First-principles data

compound & symmetry & case & observed & functional & ionisation energy [eV] \\
\hline
VO(AsO₄) (vanadyl arsenate) & Pnma, No. 62 & (001) slab, terminated by 2 O (out of VO₂) over V (out of VO₂), O, As, 4 O, As, O, VO₂ and VO₂, from the bulk band edges & - & DFT (r2SCAN) & 8.02 \\
Sr2Nb2O7 & Cmc21 & (010) surface, ending in O over Sr, O and Nb, from the bulk band edges & - & DFT (r2SCAN) & 6.86 \\
Y3AsO6 & Cmc21 & (110) surface, ending in O over As, from the bulk band edges & - & hybrid DFT (HSE06) & 5.10 \\
Cu₂HgSiSeS₃ & Cm, No. 8 & (010) slab, terminated by Cu over S, from the bulk band edges & - & hybrid DFT (HSE06) & 6.15 \\
Al2GeO5 & Cmcm & (010) surface, ending in 2 O over 2 Al, from the bulk band edges & - & hybrid DFT (HSE06) & 9.54 \\
Ca4Ta2O9 & P21/c & (001) surface, ending in half a plane of Ca over O, from the bulk band edges & - & DFT (r2SCAN) & 4.32 \\
K2AuBi & Cmcm & (110) surface, ending in K over Bi, from the bulk band edges & - & hybrid DFT (HSE06) & 3.03 \\
lanthanum silver fluoride La₂AgF₈ & C2/m, No. 12 & (110) slab, terminated by F over LaF, from the bulk band edges & - & DFT (r2SCAN) & 7.36 \\
yttrium chromium sulfide YCrS₃ & Pnma, No. 62 & (121) slab, terminated by S (out of 3 S) over 2 S (out of 3 S) and S, from the bulk band edges & - & DFT (r2SCAN) & 6.21 \\
Cu₁₀Hg₃Zn₂Sn₅S₂₀ & C2, No. 5 & (001) slab, terminated by a half-occupied layer of Hg over S, Cu, S, Sn, S, Cu, S, Hg, S, Cu, S, Sn and S, from the bulk band edges & - & hybrid DFT (HSE06) & 5.54 \\
α-tin selenide & - & (101) slab, terminated by a half-occupied layer of Sn over Sn, from the bulk band edges & SnSe (orthorhombic (GeS-type, Pnma)): ionisation energy = 4.92 eV ((100) face, XPS secondary cut-off) & r2SCAN+rVV10 & 4.75 \\
PSe & P21/c & (001) surface, ending in P over Se, from the bulk band edges & - & hybrid DFT (HSE06) & 6.10 \\
sodium cobalt oxide Na₄CoO₄ & P1̄, No. 2 & (101̄) slab, terminated by Na over NaO, from the bulk band edges & - & hybrid DFT (HSE06) & 5.06 \\
C₁₂H₂₄MgO₂ & P1̄, No. 2 & (001) slab, terminated by H over H, H₂C, 3 H, C, H, H₂C, H, C, H₂C, C, O, MgO, HC, H₂C₂ and 2 H, from the bulk band edges & - & hybrid DFT (HSE06) & 4.50 \\
trigonal Se & P3121 & (01-11) surface, ending in half a plane of Se over Se and Se, from the bulk band edges & Se (P3121): ionisation energy = 6 eV (photoemission threshold) & r2SCAN+rVV10 & 5.19 \\
Ba₂MgB₆O₁₂ & R3̄, No. 148 & (101̄1) slab, terminated by O over O and 2 B, from the bulk band edges & - & DFT (r2SCAN) & 7.03 \\
cadmium beryllium sulfide Cd₃BeS₄ & I4̄2m, No. 121 & (001) slab, terminated by a half-occupied layer of Cd over 2 S, from the bulk band edges & - & DFT (r2SCAN) & 5.72 \\
VSiF₆ & R3̄, No. 148 & (112̄0) slab, terminated by F over F and F, from the bulk band edges & - & r2SCAN+U & 5.89 \\
lithium lanthanum nickel oxide LiLa₄NiO₈ & Cmmm, No. 65 & (010) slab, terminated by 2 O over 2 La, from the bulk band edges & - & hybrid DFT (HSE06) & 5.48 \\
ordered CdTe₀.₇₅Se₀.₂₅ & Pmm2, No. 25 & (001) slab, terminated by a half-occupied layer of Cd over 2 Te, from the bulk band edges & - & r2SCAN+rVV10 & 5.29 \\
Cu₂AlBS₄ & I4̄, No. 82 & (101) slab, terminated by Cu over S, from the bulk band edges & - & DFT (r2SCAN) & 5.36 \\
C₁₆H₂₆Cu₂N₄O₁₂ & P1̄, No. 2 & (010) slab, terminated by H over O (out of HO), 2 H, HO (out of H₂O), 4 H (out of 6 H), C, HO (out of H₂O) and H, from the bulk band edges & - & r2SCAN+rVV10 & 5.14 \\
YSnF7 & P21/c & (10-1) surface, ending in YF2 over 3 F, from the bulk band edges & - & DFT (r2SCAN) & 9.68 \\
Hf₂Pd₂InBi intermetallic & I4̄2d, No. 122 & (101) slab, terminated by a half-occupied layer of Pd over HfBi, Pd and HfIn, from the bulk band edges & - & DFT (r2SCAN) & 4.07 \\